compound  space group  system  lab value  method  remark  result
Ag-Cu-Au-Sn compound AgCuAu<sub>2</sub>Sn<sub>2</sub>  Immm, orthorhombic  +0.75% uniaxial strain parallel to [001]  -  GGA-PBE  -  volume 19.9 Å³ per atom
BaHgFeAs2  F222  -  -  PET-OMat-S (machine-learned potential)  -  elastic Debye temperature 173.3 K
β-mercury sulfide  F-43m, cubic  -  volume 25.05 Å³/atom (diffraction)  Stillinger-Weber (force field)  -  volume 25.1 Å³ per atom
half-Heusler LiMgP  F-43m  +0.5% uniaxial strain along [110]  unstrained LiMgP (cubic MgAgAs type (C1b, half-Heusler), F-43m): band gap 2.3 eV (powder, 300 K, UV-Vis diffuse reflectance)  HSE06@PBE  -  calculated band gap 2.19 eV
wurtzite-stannite CZTS  -  -  Cu2ZnSnS4 (I-4): volume 20.02 Å³/atom (293 K, diffraction)  GGA-PBEsol  -  volume 19.4 Å³ per atom
strontium hafnium lead oxide Sr<sub>2</sub>HfPbO<sub>6</sub>  C2/m, monoclinic  -  -  MACE-MPA-0 (machine-learned potential)  -  formation energy -2.71 eV per atom
yttrium lutetium oxide YLuO<sub>3</sub>  P3m1, trigonal  +2.4% [0001] uniaxial strain, lateral dimensions fixed  -  GGA-PBEsol  -  lowest optical phonon at the zone centre (negative if imaginary) 116.9 cm⁻¹; mean electronic relative permittivity 4.417; long-wavelength refractive index (mean over directions) 2.102; birefringence (extraordinary less ordinary index) -0.045
manganese telluride  P6<sub>3</sub>/mmc, hexagonal  -  -  LDA (VWN)  doubtful  density of states within about 0.2 eV of the Fermi level 0.464 states/eV per atom
barium titanium lead oxide Ba<sub>2</sub>TiPbO<sub>6</sub>  Amm2, orthorhombic  +1.5% isotropic strain within the (001) plane  -  r2SCAN meta-GGA  -  lattice constant a 8.299 Å; lattice constant b 6.040 Å; lattice constant c 5.947 Å; density 6.971 g/cm³; mean distance to the nearest neighbour 2.140 Å; shortest distance from Ti to its first shell of neighbours 1.842 Å
InB2N3  C2/m  -  -  r2SCAN+rVV10  doubtful: it includes the strain energy of another functional's geometry  formation energy -0.47 eV per atom
titanium tungsten arsenide TiWAs<sub>2</sub>  Imm2, orthorhombic  (010) plane strained biaxially by +1%, remaining dimensions unchanged  -  GGA-PBEsol  -  lowest optical phonon at the zone centre (negative if imaginary) 136.4 cm⁻¹
Gd-Cu-Al compound Gd<sub>2</sub>CuAl<sub>12</sub>  P4/nbm, tetragonal  -  -  PBE+U  -  lattice constant a 6.028 Å; lattice constant c 15.93 Å
CuPt-ordered GaP<sub>0.5</sub>As<sub>0.5</sub>  -  -  -  r2SCAN meta-GGA  doubtful: it includes the strain energy of another functional's geometry  formation energy -0.47 eV per atom
H2ZnO2  -  sheet, +1% biaxial strain in its plane  -  GGA-PBEsol  -  height between the outermost atoms 3.960 Å; shortest distance from Zn to its first shell of neighbours 2.110 Å; longest distance from Zn to its first shell of neighbours 2.110 Å
strontium zirconium iodide SrZrI<sub>2</sub>  P-3m1, trigonal  -  -  SevenNet-l3i5 (machine-learned potential)  -  formation energy -0.70 eV per atom
GeBrI  -  sheet  -  GGA-PBEsol  -  lowest optical phonon at the zone centre (negative if imaginary) 78.78 cm⁻¹